Compound; Space group; Case; Theory; Remark; Result; observed
Sc3B4C; C2/m; -; r²SCAN; the magnetic order is undecided; net magnetization 0.0 Bohr magnetons per atom; -
AlVO2(BO3); P21/c; -; r²SCAN+U; -; volume 11 Å^3/atom; -
Ba6Ni3O10; Imm2; -; r²SCAN; -; calculated Eg 0.0 eV; -
calcium selenate; Pbcn; -; HSE; -; calculated Eg 4.2 eV; -
AgCuHgSiS4; I-4; -; r²SCAN; -; compression modulus 72 GPa; -
Ca2Sb2O7; P21; -; r²SCAN; -; volume 13 Å^3/atom; Ca2Sb2O7 (Fd-3m): volume = 12.27 Å³/atom (diffraction)
KBaAs; F-43m; -; r²SCAN; -; compression modulus 24 GPa; -
MnCr2VTe6; I41/amd; -; r²SCAN; -; net magnetization 1.2 Bohr magnetons per atom; -
TiGe2N4; P21/m; spin-restricted; r²SCAN; -; ΔHf -0.6 eV/atom; -
Au2RuO6; P-1; -; r²SCAN; -; ΔHf -0.4 eV/atom; -
ZrMn2Ga2; I4/mmm; -; r²SCAN; -; "mass density 6.67 g/cm³; formation energy with respect to competing phases 82 meV per atom; E_coh per atom 3.90 eV/atom; electronic DOS g(EF) 0.43 per eV per atom"; -
MgFeSnO4; P4122; -; r²SCAN+U; -; "shear modulus 51 GPa; modulus of elasticity 136 GPa"; -
carbon dioxide; Pa-3; -; r²SCAN; -; "mass density 1.68 g/cm³; formation energy with respect to competing phases -208 meV per atom; E_coh per atom 5.80 eV/atom"; density = 1.53 g/cm³ (solid, solid)
LiAgSn2F10·2H2O; P1; -; r²SCAN; -; compression modulus 23 GPa; -
ordered In0.5Ga0.5Sb2; Pm; -; r²SCAN+rVV10; -; ΔHf -0.1 eV/atom; -
YIn3N4; P3m1; -; r²SCAN; -; ΔHf -0.5 eV/atom; -
Mn4Rh2IrPt(112) slab; I4/mmm; -; r²SCAN; -; surface formation energy 2.3 J m-2; -
Ba2NiSeO6; R-3m; -; r²SCAN+U; -; ΔHf -2.0 eV/atom; -
LaPtSb; F-43m; -; HSE; -; calculated Eg 0.8 eV; -
Ca12La3SmO14; P4mm; -; r²SCAN; -; volume 16 Å^3/atom; -
Cu2Ti2O5; C2/c; -; r²SCAN; -; "mass density 4.85 g/cm³; formation energy with respect to competing phases 47 meV per atom; E_coh per atom 5.83 eV/atom"; -
FeNi2Pt2; P4/m; (111) surface; r²SCAN; -; surface formation energy 2.1 J m-2; -
Th2SbON; I-4m2; -; HSE; -; calculated Eg 1.0 eV; -
BaCa2O3; P2/m; -; r²SCAN; -; volume 16 Å^3/atom; -
FeSnSe2O6; P1; -; r²SCAN+U+rVV10; -; "mass density 5.09 g/cm³; formation energy with respect to competing phases 71 meV per atom"; -
CrSn3P4; P-3; -; r²SCAN+rVV10; -; ΔHf -0.1 eV/atom; -
Ca3Ni4B4N3; I4/mmm; -; r²SCAN+DMFT at 600 K with a fixed double counting, paramagnetic; -; "DMFT bandgap Eg in the PM phase 0.0 eV; effective mass enhancement from dynamical mean-field theory 1.11; DMFT Sommerfeld coefficient per mole of formula units 12.7 mJ/(mol K²); largest equal-time local moment ⟨m_z²⟩^(1/2) from dynamical mean-field theory (DMFT) 1.00 μ_B; maximum single-axis long-lived local moment of the paramagnetic phase from DMFT 0.03 μ_B"; -
BaY3InSi2; Pnma; -; r²SCAN; the magnetic order is undecided; net magnetization 0.1 Bohr magnetons per atom; -
ordered InAs0.8P0.2; I-4; -; r²SCAN+rVV10; -; "mass density 5.45 g/cm³; formation energy with respect to competing phases 1 meV per atom; E_coh per atom 3.26 eV/atom"; -
Hf3B; Cmcm; -; r²SCAN; -; volume 18 Å^3/atom; -
Be2C; P63mc; -; r²SCANh; -; calculated Eg 1.8 eV; -
NaSbO(O2); C2/m; -; DD-RSH-CAM with spin-orbit coupling; -; calculated Eg 5.0 eV; NaSbO(O2) (ilmenite, R-3): band gap = 3.6 eV